tetragonal NaAg2PS4 [P-42c, tetragonal] by DFT (r2SCAN) => CBM effective mass 0.28 m₀
orthorhombic InGa2AlSb4 [Pmm2, orthorhombic], -2.4% biaxial strain in the (001) plane by DFT (PBEsol) (remark: doubtful: the gap is so narrow that the bands may be inverted) => reciprocal of the direction-averaged inverse hole effective mass 0.045 m₀
LaLuAl2O6 [I-42m] by DFT (PBE) => CBM effective mass 0.75 m₀
tetragonal lithium calcium germanate [I-42m, tetragonal] by SevenNet-l3i5 (machine-learned potential) => mean atomic volume 11.4 Å³ per atom [observed: volume 10.89 Å³/atom (diffraction)]
monoclinic CDA [P2_1/m, monoclinic] by HSE06@PBE => calculated Eg 5.69 eV
Au3Ga [Pm-3m] by DFT-LDA (remark: without LO-TO splitting) => highest phonon wavenumber at q = 0 (without LO–TO splitting) 162 cm⁻¹
orthorhombic bismuth oxide fluoride [Pbcm, orthorhombic] by HSE06@PBE => calculated Eg (direct) 4.454 eV [observed: BiOF (P4/nmm): band gap 3.4 eV]
tetragonal FeCo3 [P4/mmm, tetragonal] by PET-OMat-S (machine-learned potential) => mean atomic volume 11.1 Å³ per atom
monoclinic CoNiSi2 [P2_1, monoclinic] by DFT (PBEsol) => calculated density 6.689 g/cm3, mean nearest-neighbor separation 2.318 angstrom, lattice constant a 4.413 angstrom, b-axis lattice constant 4.422 angstrom, lattice parameter c 4.422 angstrom, β (conventional cell) 90.24 degrees
MgCdZn2Se4 [Cm] by DFT (PBEsol) => CBM effective mass 0.11 m₀
monoclinic HfPtTe4 [P2/m, monoclinic] by PBE+D3(BJ) => average distance from the Te site to its 3 nearest neighbors 2.807 angstrom
tetragonal MgGd2Ge2 [P4/mbm, tetragonal], +1.5% uniaxial strain along [001] by DFT (PBE) => avg. transverse strain εT -0.442 %
orthorhombic V2Sb2Ga2O9 [Pbam, orthorhombic] by DFT (r2SCAN) => net magnetic moment μ 0.00 μB/atom
orthorhombic CaMgF4 [Cmc2_1, orthorhombic], at 8 GPa by PET-OMat-S+D3(BJ) (machine-learned potential) => mean atomic volume 11.5 Å³ per atom
PtPd2NiSi4 [Pm], +1.5% biaxial strain in the (001) plane, other dimensions held by MACE-MPA-0 (machine-learned potential) => strain energy 6.396 meV per atom, ⟨σ∥⟩ (tension positive) 4.593 GPa
trigonal PbSi2C2Sn [P3m1, trigonal] by rev-vdW-DF2 => near-Fermi-level density of states (DOS, window half-width ≈ 0.2 eV) 0.291 states/eV per atom
orthorhombic ordered KCl0.25Br0.75 [Cmmm, orthorhombic], on the lattice of Tl4ClBr3 by HSE06@PBE => calculated Eg (direct) 5.076 eV
WTe2, sheet, -0.75% biaxial strain in its plane by DFT (PBEsol) => mean nearest-neighbor separation 2.724 angstrom, height difference Δz between the highest and lowest atoms 4.176 angstrom, shortest W nearest-neighbour distance 2.690 angstrom, distance from W to its farthest first-shell neighbor 2.803 angstrom
orthorhombic ordered AlP0.25As0.75 [Pmm2, orthorhombic], +3% biaxial strain in the (001) plane, other dimensions held by DFT (PBEsol) (remark: doubtful) => ε∞ (isotropic average) 9.591, isotropically averaged refractive index n(λ → ∞) 3.097
tetragonal CdZn2P2 [P-42m, tetragonal], at 5 GPa by WC => mean atomic volume 18.3 Å³ per atom
trigonal ordered Mg0.25Zn0.75S [P3m1, trigonal], -3.6% uniaxial strain along [0001], other dimensions held by DFT (PBEsol) => lowest zone-centre optic mode frequency (negative when imaginary) 46.48 cm⁻¹, ε∞ (isotropic average) 5.512, isotropically averaged refractive index n(λ → ∞) 2.348, birefringence (ne − no) -0.026
orthorhombic Pb3F5I [Cmc2_1, orthorhombic], +1.2% shear strain between [010] and [100] by DFT (r2SCAN) => mean nearest-neighbor separation 2.491 angstrom, shortest Pb nearest-neighbour distance 2.313 angstrom, distance from Pb to its farthest first-shell neighbor 2.997 angstrom
gallium(II) telluride, 2D slab, +6% uniaxial strain in its plane, at right angles to a shortest lattice vector, other dimensions held by WC => electron affinity 4.34 eV
orthorhombic AgInSeTe [I2_12_12_1, orthorhombic], -0.8% biaxial strain in the (001) plane by DFT (PBE) => strain energy 0.490 meV per atom, ⟨σ∥⟩ (tension positive) -0.293 GPa